First-principles data

Calculations on monoclinic intermetallic Co3Cu2 (C2/m) (+0.8% equibiaxial strain in (100)) with MEAM (force field) yield an energy relative to the unstrained cell of 0.890 meV/atom and a mean in-plane stress, positive in tension of 1.440 GPa. Calculations on W4MoN5 (P-6m2) (+1% uniaxial strain along [0001]) with LDA (VWN) yield a density of states within about 0.2 eV of the Fermi level of 0.535 states/eV per atom. With PW91, we obtain for NiB (Cmcm) a density of states at the Fermi level of 0.279 states/eV per atom and a mean Fermi velocity of 4.708 10⁵ m/s. Calculations on hexagonal calcium copper phosphide CaCuP (P63/mmc) (-3% axial strain in the [0001] direction) with PET-OMAD-S (machine-learned potential) yield an energy relative to the unstrained cell of 4.373 meV/atom and a uniaxial stress, positive in tension of -2.632 GPa. With PBEsol, we obtain for rhombohedral scandium aluminum bismuth oxide Sc2AlBiO6 (R3) (+2% equibiaxial strain in (0001)) a lattice constant a of 5.492 Å, a lattice constant c of 13.47 Å, a density of 5.972 g/cm³, a mean distance to the nearest neighbour of 2.026 Å, a shortest distance from Bi to its first shell of neighbours of 2.331 Å and a longest distance from Bi to its first shell of neighbours of 2.482 Å. With LDA, we obtain for CsNaF2 (R-3m) an energy of formation of -2.78 eV per atom. With r²SCAN, we obtain for tetragonal SnTa2CGe2 (I-4m2) a density of 8.210 g/cm³, a mean distance to the nearest neighbour of 2.350 Å, a lattice constant a of 3.866 Å, a lattice constant c of 17.26 Å and a mean distance from the Ta site to its 2 nearest neighbours of 2.064 Å. Calculations on Li4SrSe2I2 (P4/mmm) with GW (G0W0@PBE) yield a calculated band gap of 3.85 eV. Calculations on cubic Si3As4 (I-43d) with PBE+D3(BJ) yield a density of states within about 0.4 eV of the Fermi level of 0.290 states/eV per atom. Calculations on tetragonal ordered Al0.5Ga0.5N (P4/mmm) with WC yield a volume of 8.9 Å³ per atom. With LDA, we obtain for monoclinic molybdenum phosphide MoP2 (C2/m) (-2% axial strain in the [010] direction) a density of states within about 0.2 eV of the Fermi level of 0.204 states/eV per atom, an energy relative to the unstrained cell of 5.784 meV/atom and a uniaxial stress, positive in tension of -6.600 GPa. Calculations on Pb2NCl (R-3m) with PET-MAD-S 1.6 (machine-learned potential) yield an energy of formation of -0.22 eV per atom. Calculations on trigonal ordered WS1.25Se0.75 (P3m1) with LDA yield a hole mass (harmonic mean over directions) of 0.743 m_e. Calculations on orthorhombic hafnium platinum silicide HfPtSi (Pnma) with PBE (remark: without LO-TO splitting) yield a top optical phonon of 380 cm⁻¹. Calculations on monoclinic PbSi7C8 (Pm) with PBEsol yield a mean electron mass of 0.27 electron masses. With r²SCAN, we obtain for orthorhombic tin tungsten oxide SnWO5 (Pmm2) an energy of formation of -1.90 eV per atom. With r²SCAN, we obtain for cubic As2Pb2O7 (Fd-3m) (remark: doubtful) a density of states within about 0.4 eV of the Fermi level of 0.302 states/eV per atom. Calculations on rhombohedral ordered Ge0.75Si0.25 (R3m) with HSE06 yield a calculated band gap of 0.90 eV. With r²SCAN, we obtain for AgLu2Ge2 (P4/mbm) a calculated band gap of 0.00 eV. With r²SCAN, we obtain for PbMg3S4 (R3m) (at 3 GPa) a volume of 23.9 Å³ per atom. With PET-MAD-S 1.6 (machine-learned potential), we obtain for cubic BaTiO3 (Pm-3m) (+3% axial strain in the [001] direction) an energy relative to the unstrained cell of 8.067 meV/atom and a uniaxial stress, positive in tension of 6.493 GPa. Calculations on orthorhombic bismuth manganese gallium oxide Bi2Mn2Ga2O9 (Pbam) with PBE+U yield an energy of formation of -1.98 eV per atom. Calculations on C15 Laves phase BaPd2 (Fd-3m) with PBEsol (remark: doubtful) yield a density of states within about 0.2 eV of the Fermi level of 0.230 states/eV per atom. With PBEsol, we obtain for rhombohedral ordered Al0.8In0.2N (R-3m) a volume of 9.1 Å³ per atom. With PBE, we obtain for cubic zinc oxide ZnO (F-43m) (remark: doubtful: it includes the strain energy of another functional's geometry) an energy of formation of -1.40 eV per atom. Measurements on ZnO (zincite, P63mc) find a formation enthalpy of -348 kJ/mol, or -1.803 eV/atom (298 K). Calculations on MnCoNi2 (Pmmm) (-0.75% uniaxial strain along [010]) with MEAM (force field) yield an energy relative to the unstrained cell of 0.267 meV/atom and a uniaxial stress, positive in tension of -0.997 GPa. Calculations on FeCoNi2B4 (Pmm2) (+3% shear strain between [100] and [010]) with PBE yield a net moment of 0.16 μB per atom. Calculations on α-Ga2O3 (R-3c) with HSE06@PBE yield a calculated band gap of 4.41 eV. When it is measured, the band gap is 5.1 eV (α, corundum). With PBEsol, we obtain for monoclinic vanadium ruthenium niobium oxide VRu2NbO8 (Pm) (same cell size and shape as VTa2NbO8) (remark: doubtful: the average over energy may be far from the value at the Fermi level itself, and can even change the other way) a density of states within about 0.4 eV of the Fermi level of 0.512 states/eV per atom. With SevenNet-0 (machine-learned potential), we obtain for ferroelectric LiNbO3 (R3c) (started as Cc) an energy of formation of -2.51 eV per atom. Experiment gives it a formation enthalpy of -1365.2 kJ/mol (hexagonal, 298 K). Calculations on rhombohedral CrBr3 with r2SCAN+rVV10 (remark: without LO-TO splitting) yield a top optical phonon of 305 cm⁻¹. When CrBr3 (R-3) is measured, the highest zone-centre phonon is 278 cm⁻¹ (rhombohedral BiI3 type, single crystal, Raman spectroscopy). With PBE, we obtain for trigonal NbMo3C2N2 (P3m1) (+3.6% equibiaxial strain in (0001)) a volume of 11.1 Å³ per atom.